1. orthorhombic B2Ni5Zr in Immm, orthorhombic, (100) facet, film thickness 6.7 Å: HSE03 calculated energy gap 0.00 eV
2. triclinic Ag2CdGeS3Te in P1, triclinic: PBEsol calculated energy gap 0.53 eV
3. orthorhombic dimolybdenum carbide in Pnnm, orthorhombic, neutral O interstitial (O_{i}), 24-atom supercell, Mo-rich conditions: HSE06 (remark: doubtful: it includes the strain energy of another functional's geometry) formation energy -0.21 eV
4. NaCuF3 in Pnma, (100) surface, 5.6 Å film: HSE06 electron affinity χ 4.00 eV
5. monoclinic ordered Ga0.4Al0.6N in C2/m, monoclinic, (010) facet, film thickness 8.2 Å: HSEsol calculated energy gap 3.31 eV; vs experiment: Ga0.4Al0.6N (alloy, wurtzite, P63mc): band gap 4.72 eV (film, 295 K, optical transmission)
6. In2Te5 in P1, Mn substituting for In (site 2 of 2), 1 in 8: HSE06+D3(BJ) (remark: doubtful: it includes the strain energy of another functional's geometry) substitution energy 0.04 eV
7. Co8P8Te5Se3 in P1: HSEsol V/N 15.4 A^3/atom
8. rhombohedral AsBa2Pd6Si in R-3m, rhombohedral: r2SCAN V/N 21.3 A^3/atom
9. triclinic hilgardite (B5Ca2ClH2O10) in P1, triclinic, neutral H-site vacancy (VH) (site 1 of 2), supercell size: 40 atoms, reference: pure elements: r2SCAN formation energy 2.91 eV
10. HfRh6Al5 in Cmmm, (010) surface, 12.6 Å film: r2SCAN work function 4.95 eV
11. Zr3S2Te4 in P3m1: LDA density of states within about 0.4 eV of the Fermi energy 0.356 states/eV per atom
12. orthorhombic Ge3MgSr in Cmcm, orthorhombic, (001) facet, film thickness 8.1 Å: r2SCAN (remark: doubtful: it includes the strain energy of another functional's geometry) surface energy γ 0.66 J/m2
13. cubic AlFe2Mn in Fm-3m, cubic, Ag at the Al position (AgAl), sublattice concentration 1/8: r2SCAN+rVV10 (remark: not the ground state) density of states within about 0.4 eV of the Fermi energy 0.939 states/eV per atom, spin polarisation in the vicinity of the Fermi level -47.20 %, net spin magnetization integrated over the cell 62.96 μB, largest atomic spin magnetic moment 2.881 μB
14. monoclinic AgAuGe4P4 in P2/c, monoclinic: HSE06 calculated energy gap 0.00 eV
15. cubic IrRh3 in Pm-3m, cubic, (111) facet, film thickness 10.9 Å: optB88-vdW work function 5.37 eV
16. V6MnIn in Pm-3: SOGGA11 density of states within about 0.4 eV of the Fermi energy 1.029 states/eV per atom
17. tetragonal AuCuNi2 in P4mm, tetragonal, (110) facet, film thickness 5.7 Å: HSEsol (remark: doubtful: it includes the strain energy of another functional's geometry) surface energy γ 1.22 J/m2
18. MoRu6, (001)-cut slab, ~12 Å slab cut parallel to {210} of the cubic parent structure, with Ni occupying the outermost Ru sites: PBEsol average nearest-neighbor distance 2.539 Å, thickness between the outermost atoms 10.53 Å, nearest-neighbour distance from a substitution site to the rest of the slab 2.437 Å
19. S6TaZr2, neutral Zr-site vacancy (VZr) in a sheet, periodic cell with 27 atoms: HSE06 (remark: doubtful) density of states within about 0.4 eV of the Fermi energy 0.307 states/eV per atom
20. tetragonal ordered Zr0.625Ti0.375N in P4/mmm, tetragonal, W at the Zr position (WZr) (site 1 of 3), 20% W-doped: r2SCAN density of states within about 0.4 eV of the Fermi energy 0.404 states/eV per atom
21. hexagonal AsLa2Pd2Si in P-6m2, hexagonal, (11-20) facet, film thickness 6.4 Å: HSE06 work function 3.46 eV
22. In8Si3GeO4 in C2: optB88-vdW calculated energy gap 0.00 eV
23. cubic HHoO in F-43m, cubic: HSE06 calculated widest gap in the density of states around EF 4.886 eV, calculated energy of the lowest unoccupied state relative to the highest occupied state 4.886 eV, largest atomic spin magnetic moment 3.954 μB
24. tetragonal Mg2SiTe4 in I-42m, tetragonal: HISS calculated widest gap in the density of states around EF 2.600 eV, calculated energy of the lowest unoccupied state relative to the highest occupied state 2.600 eV
25. tetragonal In2MgPo4 in I-42m, tetragonal, (101) facet, film thickness 17.1 Å: HSE06 calculated smallest direct gap 0.919 eV
26. SrTcO3 in C2/m, (100) surface, 12.2 Å film: PBEsol surface energy γ 0.47 J/m2
27. ClCs2HO, (010)-cut slab, thickness ≈ 9 Å, indices referred to the ordered cell, K substituted for the outermost Cs: r2SCAN calculated smallest direct gap 3.943 eV
28. trigonal BaFeO8S2 in P-3, trigonal: HSE06 calculated energy of the lowest unoccupied state relative to the highest occupied state 3.917 eV, largest atomic spin magnetic moment 3.633 μB
29. orthorhombic Cl2ITi in Cmcm, orthorhombic: HSE06+D3(BJ) (remark: doubtful: the cell's symmetry or starting geometry may have kept it from a lower structure) net magnetization 0.06 μB/atom
30. SrAu2Ga2Sn, (11-20) film, about 9 Å thick, with Cd for the outermost Au: r2SCAN density of states within about 0.2 eV of the Fermi energy 0.373 states/eV per atom
31. CaLaAgTe3 in P21/m, (010) surface, 4.3 Å film: r2SCAN electron affinity χ 3.56 eV
32. rhombohedral ordered Hf0.5Ti0.5Ni in R-3m, rhombohedral, (11-20) facet, film thickness 4.1 Å: HSE06 density of states within about 0.2 eV of the Fermi energy 0.579 states/eV per atom